First-principles data

## La2GeCl2 in R-3m
HSE06+D3 results
calculated E_gap: 0.77 eV

## scandium niobate (ScNbO4) in Cmmm
GW (G0W0@r2SCAN) results
calculated E_gap: 3.63 eV
measured: ScNbO4 (monoclinic wolframite-type, P2/c): band gap = 4.8 eV (powder, UV-vis diffuse reflectance)

## C10H10Cl2HgN6O2 in P-1, pressure: 3 GPa
HSE06+D3(BJ) results
calculated E_gap: 3.25 eV

## Ba2CoNiN2 in Pmmm
HSE06 results
calculated E_gap: 0.00 eV